Calculated properties

Formula, Symmetry, Case, measured, Theory, Volume [Å³ per atom]
cubic cadmium fluoride, -, biaxially strained by -0.8% in the (001) plane, unstrained CdF2 (Fm-3m): volume 13.03 Å³/atom (diffraction), PET-OMat-S (machine-learned potential), 13.7
Cu2BrCl, P-4m2, -, -, PBEsol, 20.1